Computed values

DD-r2SCANH with spin-orbit coupling predicts that Br1 Cl3 Pb2 in No. 11 has a DD-r²SCANH direct–fundamental gap difference Eg,dir − Eg of 0.09 eV.

DFT-r2SCAN predicts that CaCN2 in R-3m has a highest hole effective mass in any crystal direction of 1.722 m₀ and a VB1–VB2 splitting at the VBM of 0.00 eV.

DFT-PBEsol gives PbIn2Zr2S4 (lead indium zirconium sulfide) in No. 164 a cell volume per atom of 23.9 Å³ per atom.

DFT-r2SCAN gives CdAl2O4 (cadmium aluminum oxide) in No. 82 a magnetic moment of 0.00 μB per atom.

DFT-r2SCAN predicts that rocksalt LaP in No. 225 has a theoretical min. direct gap of 0.34 eV.

DFT-r2SCAN predicts that HfRu2Si2 (hafnium ruthenium silicide) in No. 139 has a calculated density of 9.47 g/cm3, a cohesive energy per atom of 6.44 eV atom⁻¹ and an electronic DOS g(EF) of 0.29 per eV per atom.

DFT-r2SCAN gives C2 N2 Zn1 in No. 215 a cell volume per atom of 20.4 Å³ per atom.

DFT-HSE06 gives BaBi2Ta2O9 (barium bismuth tantalum oxide) in No. 139 a theoretical min. direct gap of 3.89 eV.

vdW-DF-cx predicts that Sn2TaS2 (tin tantalum sulfide) in No. 166 has a calculated density of 7.39 g/cm3, a ΔE vs. competing phases of 49 meV/atom and an electronic DOS g(EF) of 0.44 per eV per atom.

In experiments on KTaO3 (Pm-3m), the smallest direct gap is 4.15 eV (295 K, spectroscopic ellipsometry). DFT-HSE06 gives defect pyrochlore KTaO3 a theoretical min. direct gap of 5.11 eV.

HSE06, of the electrons alone, at long wavelengths gives C2 Cs1 O6 Sc1 in No. 166 a birefringence magnitude of 0.192 and a refractive index (RI) of 1.622.

r2SCAN+rVV10, for the best-conducting or the mean polarisation predicts that K3Re2P4 (potassium rhenium phosphide) in No. 8 has a threshold energy for interband transitions to give ε″ = 1 (most conductive or averaged polarisation) of 0.53 eV and an energy of the lowest-lying plasmon mode for the most conducting or the mean polarization of 1.09 eV.